Simulation summary

DD-RSH-CAM run on pyroxene ZnCaGe2O6, In_Ge center, substitution level 1/8 finished: calculated gap between filled and empty levels = 3.760 eV, net spin moment of the cell = 1 μB, largest spin moment on one atom = 0.839 μB
DFT (PBEsol) run on Be2CaP2 (P-3m1), (11-20) surface plane, 9.3 Å thick film finished: electron affinity = 3.01 eV
hybrid DFT (HSE06) run on AlAgS2 (P3m1), Se_S center (4-fold site), 12.5% Se substitution finished: calculated widest gap near the Fermi level = 2.563 eV, calculated gap between filled and empty levels = 2.563 eV [experiment: undoped AlAgS2 (chalcopyrite, I-42d): band gap 3.13 eV]
HSE12s+SOC run on MnP-type WP (Pnma) finished: density of states within about 0.4 eV of the Fermi level = 0.325 states/eV per atom
DFT (r2SCAN) run on WFeBa2O6 (Fm-3m), Bi_Fe center, substitution level 1/4 finished: net spin moment of the cell = 11 μB, largest spin moment on one atom = 3.583 μB
hybrid DFT (HSE06) run on Mn2Co3Ge (P-3m1), (10-10) surface, 10.4 Å film (remark: doubtful) finished: work function = 4.43 eV
DFT (r2SCAN) run on Al4Ru5Mn (P4/mmm), Mn_Al (q = 0) center (site 2 of 2), simulation box of 40 atoms (remark: doubtful) finished: net spin moment of the cell = 10.78 μB
DFT (r2SCAN) run on Rh4FeSi2 (R-3m) (remark: doubtful: it includes the strain energy of another functional's geometry) finished: energy of formation = -0.67 eV per atom
SevenNet-l3i5 (machine-learned potential) run on MgYNiCu (F-43m), (110) surface, 6.9 Å film finished: surface energy = 0.80 J/m²
HISS run on PtTe (P4_2/mmc), (101) surface plane, 13.6 Å thick film finished: calculated band gap = 0.80 eV [experiment: bulk PtTe (R-3m): band gap 0 eV (a metal, no gap)]
DFT (PBEsol) run on Al5GaP5As (P1) finished: static permittivity = 11.1
r²SCAN+SOC run on PdSrP (P6_3/mmc), (11-20) surface plane, 10.2 Å thick film (remark: doubtful: it includes the strain energy of another functional's geometry) finished: surface energy = 1.13 J/m²
MVS run on SrTl2As2 (C2/m) finished: density of states within about 0.4 eV of the Fermi level = 0.027 states/eV per atom
DFT (LDA) run on Ge3S2Se (P21/m) (remark: doubtful: it relaxed to a cell whose proportions differ from the given one's by over 8%) finished: energy of formation = -0.31 eV per atom
optB88-vdW run on Cu2TiZrSi4 (P4mm), Si_Cu (q = 0) center, supercell size: 32 atoms, reference: pure elements (remark: doubtful: it includes the strain energy of another functional's geometry) finished: defect formation energy = 0.13 eV
HLE16 run on AlCuSSe (Cc) finished: mean electron mass = 0.28 electron masses
PET-MAD-S 1.6 (machine-learned potential) run on Al3Ag (P4/nmm), (100) surface plane, 5.7 Å thick film finished: surface energy = 0.95 J/m²
hybrid DFT (HSE06) run on ScTl2BiSe4 (P2/m) finished: calculated widest gap near the Fermi level = 0.810 eV, calculated gap between filled and empty levels = 0.810 eV
DFT (r2SCAN) run on CrSrF5 (C2/c), Cl_F center (site 3 of 3), substitution level 1/20 finished: lattice constant a = 9.511 Å, lattice constant b = 6.635 Å, lattice constant c = 7.645 Å, mean distance from the doped site to its nearest neighbour = 2.313 Å, change in volume per atom = -0.266 %
PET-OMat-S (machine-learned potential) run on Zn3CuAg2 (Cmmm), (010) surface plane, 6.3 Å thick film finished: surface energy = 0.91 J/m²
DFT (LDA) run on RbPt2Se3 (R-3m), neutral Se vacancy, 24-atom cell finished: calculated gap between filled and empty levels = 0.089 eV
r²SCAN+D3(BJ)-ATM+SOC run on Bi2O2Te (I4/mmm), Be_Bi center, substitution level 1/10 (remark: doubtful: it includes the strain energy of another functional's geometry) finished: substitution energy = -1.34 eV
DFT (PBEsol) run on NbHfN2 (P-6m2), P_N center (next to 3 Hf and 3 Nb), substitution level 1/24 (remark: doubtful: two programs disagree under PBEsol) finished: substitution energy = 3.58 eV
HSE12 run on ZnBaOS (P3m1), (11-20) surface plane, 4.0 Å thick film finished: electron affinity = 1.26 eV